Within PET-OMat-S (machine-learned potential), Ta₂Nb₂C₃N (#156) is found to have a mean atomic volume of 11 Å³/atom.

The (11-20) surface of GaBAsSb (R3m) (3.8 Å film) was studied in PBE+D3(BJ), where its electron affinity equals 4.0 eV.

ZrSnS2Se2 (P2/m) was studied in PET-OMat-S+D3(BJ) (machine-learned potential), where its bulk modulus B_0 equals 36 GPa.

Within rev-vdW-DF2, CdI2-type FeBr₂ is found to have a net magnetization of 1.3 Bohr magnetons per atom. Experimentally, it has a saturation moment per atom of 1.416 μB (in a saturating field, 4.2 K, magnetization above the metamagnetic transition at 3.15 T).

Within DFT (PBE), the NaNbO₂ (11-20) surface (#194) (4.5 Å thick film) (remark: doubtful: the gap is so narrow that the bands may be crossed or inverted) is found to have a calculated lowest direct band-gap energy E_dir of 0.016 eV.

the zinc-blende CoN (110) surface (6.0 Å thick film) was studied in PET-OMat-S (machine-learned potential), where its surface formation energy equals 1.1 J/m^2.

Within DFT (PBE), the Cd₃SeTe₂ (010) surface (#44) (13.8 Å thick film) is found to have an electron affinity of 4.3 eV.

Within DFT (PBEsol), the BaMoS₃ (10-10) surface (#194) (11.5 Å thick film) is found to have an average DOS within approximately ±0.2 eV of the Fermi level of 0.476 states/eV per atom, an electron spin polarization in an energy window around E_F of 70.87 % and a largest atomic spin magnetic moment of 0.833 μ_B.

Within DFT (PBEsol), HfTiC₂ (#166) is found to have a cell parameter a of 3.158 Å, a c of 15.39 Å, a crystal density of 9.379 g cm⁻³, a mean distance to the closest neighbouring atom of 2.211 Å and a shortest interatomic distance of 2.192 Å.

A neutral S interstitial in ZrMoS3Te (P3m1) (24-atom cell, from the pure elements) was studied in PET-OMAD-S (machine-learned potential) (remark: doubtful: it includes the strain energy of another functional's geometry), where its formation energy equals 0.9 eV.

A two-dimensional crystal of Sn₄S₅Se₃ (#6) (2L) was studied in HSE06@PBE, where its calculated lowest direct band-gap energy E_dir equals 1.666 eV. Measurements on bulk SnS1.25Se0.75 (alloy, P-3m1) find an optical gap of 1.71 eV (300 K, piezoreflectance).

The (100) surface of Cd4HgTe5 (I-4) (20.5 Å film) was studied in PBE0@PBE, where its VBM depth below vacuum equals 5.9 eV.